Pd7Pb (space group Fm-3m), at 8 GPa; HSE06; volume 15.1 Å³ per atom
sulvanite Cu3NbS4 (space group P-43m); PBEsol; calculated band gap 1.64 eV
Li₃MoO₃F₃ (space group R3); PBEsol; volume 10.2 Å³ per atom
Li₂TlAsS₄ (space group I-42m); PBEsol; formation energy -0.65 eV per atom
YF3 (space group P63/mmc); r2SCAN; calculated smallest direct gap 8.353 eV
La₂CuIrAs₂O₂ (space group P-4m2), -3% biaxial strain in the (001) plane; MACE-MPA-0 (machine-learned potential); energy relative to the unstrained cell 13.06 meV/atom; mean in-plane stress, positive in tension -3.750 GPa
Mn₅SeTe₄ (space group I-4m2); HSE06 (remark: not the ground state); calculated band gap 1.65 eV
InAl4PSb4 (space group I-4), at 1 GPa; r2SCAN+rVV10; volume 27.7 Å³ per atom
AgSb₂Br₁₂ (space group P-1), +1.2% biaxial strain in the (001) plane; HISS; density of states within about 0.4 eV of the Fermi level 0.190 states/eV per atom
SrCu2S4 (space group I41/a); r2SCAN; density of states within about 0.4 eV of the Fermi level 0.296 states/eV per atom
InGaZnO4 (space group R3m), +4.5% shear strain between [11-20] and [1-100]; HSE06; mean distance to the nearest neighbour 1.981 Å; shortest distance from Zn to its first shell of neighbours 1.984 Å; longest distance from Zn to its first shell of neighbours 2.002 Å
Zn₄SiGeO₈ (space group C2/m); SevenNet-l3i5+D3(BJ) (machine-learned potential); volume 10.4 Å³ per atom
CdSeO4 (space group Pmn21), on the lattice of CdSO4; LDA; calculated smallest direct gap 2.369 eV
wolframite-type manganese molybdate, -1.5% biaxial strain in the (001) plane; r2SCAN; longest distance from Mo to its first shell of neighbours 2.156 Å; strain normal to the (001) plane 1.159 %
Ta₃Mo₂Rh (space group P4/mmm); SevenNet-l3i5 (machine-learned potential); elastic constant C44 55.83 GPa; Poisson's ratio (Hill average) 0.413; longitudinal speed of sound in a polycrystal 4.591 km/s; transverse speed of sound in a polycrystal 1.766 km/s; elastic Debye temperature 233.3 K
Hg₂BeSTe₂ (space group I-4m2); optPBE-vdW; shear modulus (Hill average) 16.55 GPa; Young's modulus (Hill average) 44.16 GPa; elastic constant C11 69.55 GPa; elastic constant C12 24.38 GPa; elastic constant C13 37.33 GPa; elastic constant C33 63.66 GPa
HfZrTaS₆ (space group Cm); rVV10; bulk modulus 42 GPa
Fe₄Pt₅Ni (space group P4/mmm); r2SCAN; magnetic moment 1.54 μB per atom
TaAu₃ (space group P-6m2); LDA; formation energy -0.05 eV per atom
NiAgB₂F₈ (space group P-3m1); PBEsol; magnetic moment 0.09 μB per atom
CsLaS2 (space group R-3m), +1.6% biaxial strain in the (11-20) plane; PBEsol; lowest optical phonon at the zone centre (negative if imaginary) 50.08 cm⁻¹; mean electronic relative permittivity 4.905; long-wavelength refractive index (mean over directions) 2.215
In₂Ga₃P₅ (space group Cm), +1.2% uniaxial strain along [010]; HSE06; longest distance from P to its first shell of neighbours 2.546 Å; mean transverse strain -0.286 %
K₂CaBr₄ (space group I4/mmm); HSE06; calculated band gap 5.11 eV
Cs₂NaVClF₅ (space group I4mm), spins alternating (101) planes; HSEsol; largest spin moment on one atom 1.863 μB
C₆H₈Br₄Hg₂N₂ (space group P-1), on the lattice of C6H8Cl4Hg2N2; HSE06+D3(BJ); calculated smallest direct gap 3.604 eV; shear modulus (Hill average) 6.29 GPa; Young's modulus (Hill average) 17.07 GPa; Poisson's ratio (Hill average) 0.357
Rh₂Al₂Si (space group P-3m1); HSE06; density of states within about 0.2 eV of the Fermi level 0.306 states/eV per atom; shear modulus (Hill average) 78.41 GPa; Young's modulus (Hill average) 206.1 GPa; elastic constant C11 282.1 GPa; elastic constant C12 155.6 GPa; elastic constant C13 122.0 GPa
BaTa3O8 (space group P21/m); PBEsol; density 7.428 g/cm³; mean distance to the nearest neighbour 1.921 Å; lattice constant a 8.036 Å; lattice constant b 5.866 Å; lattice constant c 8.208 Å; β of the conventional cell 111.0 °
Au₂Cu₇Sn₃ (space group P3m1); SevenNet-0 (machine-learned potential); elastic constant C44 10.70 GPa; Poisson's ratio (Hill average) 0.423; longitudinal speed of sound in a polycrystal 3.288 km/s; transverse speed of sound in a polycrystal 1.199 km/s; elastic Debye temperature 158.9 K
W₅Se₈Te₂ (space group P3m1), on the lattice of Pt5Se8Te2; rev-vdW-DF2; density of states within about 0.4 eV of the Fermi level 0.974 states/eV per atom
cubic Laves phase YCo₂ (space group Fd-3m); MACE-MPA-0 (machine-learned potential); volume 15.4 Å³ per atom; vs lab value: volume = 15.65 Å³/atom (diffraction)
MnPt₇ (space group R-3m); PET-OMat-S (machine-learned potential); shear modulus (Hill average) 57.62 GPa; Young's modulus (Hill average) 157.6 GPa; highest zone-centre vibration of the computed cell 189.2 cm⁻¹; Poisson's ratio (Hill average) 0.367; longitudinal speed of sound in a polycrystal 3.795 km/s; transverse speed of sound in a polycrystal 1.737 km/s
RbTlZn₂As₂ (space group P-3m1); PET-OMat-S (machine-learned potential); lowest optical phonon at the zone centre (negative if imaginary) 37.65 cm⁻¹